Simulation summary

[PET-OMat-S (machine-learned potential)] rhombohedral Al2 N1 P1 in R3m, rhombohedral: average volume per atom = 15.2 Å3/atom
[GFN1-xTB (tight binding)] tetragonal ordered Sn0.25Si0.75 in P-4m2, tetragonal: average volume per atom = 24.1 Å3/atom
[PET-OMat-S+D3(BJ) (machine-learned potential)] tetragonal lithium hydroxide in P4/nmm, tetragonal, (001)-plane biaxial strain: +2%: average volume per atom = 8.5 Å3/atom [experimental value: unstrained LiOH (P4/nmm): volume = 9.08 Å³/atom (diffraction)]
[DFT-PBEsol] orthorhombic Fe3 Mn2 Ni3 in Pmm2, orthorhombic (remark: doubtful): average volume per atom = 10.5 Å3/atom
[PET-OMat-S (machine-learned potential)] trigonal Co1 I6 Mn1 Tl2 in P-3m1, trigonal: average volume per atom = 37.9 Å3/atom
[PET-OMat-S (machine-learned potential)] zincblende germanium carbide, (001)-plane biaxial strain: +2%: average volume per atom = 12.5 Å3/atom
[DFT-PBE] hexagonal Ge1 Pt2 in P6_3/mmc, hexagonal, under 5 GPa: average volume per atom = 15.5 Å3/atom
[PET-OMAD-S (machine-learned potential)] orthorhombic ordered W0.5Mo1.5N in Pmm2, orthorhombic: average volume per atom = 11.9 Å3/atom
[rev-vdW-DF2] hexagonal As2 Lu1 P1 Zn3 in P-6m2, hexagonal, +1% uniaxial strain parallel to [0001]: average volume per atom = 25.7 Å3/atom
[SevenNet-l3i5 (machine-learned potential)] orthorhombic As2 Nb5 P4 Ta1 in Imm2, orthorhombic, (001)-plane biaxial strain: -0.5%: average volume per atom = 16.7 Å3/atom
[DFT-PBEsol] SiGe in Imm2, +0.5% biaxial strain in the (010) plane: average volume per atom = 21.4 Å3/atom
[PET-OMat-S (machine-learned potential)] orthorhombic Fe2 Ni1 Pt1 in Pmmm, orthorhombic: average volume per atom = 12.7 Å3/atom
[DFT-PBEsol] orthorhombic barium monogermanide in Cmcm, orthorhombic: average volume per atom = 33.4 Å3/atom [experimental value: volume = 32.45 Å³/atom (diffraction)]
[DFT-PBEsol] tetragonal Au1 Ni1 O2 in P-4m2, tetragonal: average volume per atom = 11.8 Å3/atom
[PBE+D3(BJ)] rhombohedral ordered Ge0.5Si0.5C in R3m, rhombohedral: average volume per atom = 15.0 Å3/atom
[DFT-PBEsol] Pb3Zr2SnO9 in P4mm: average volume per atom = 14.2 Å3/atom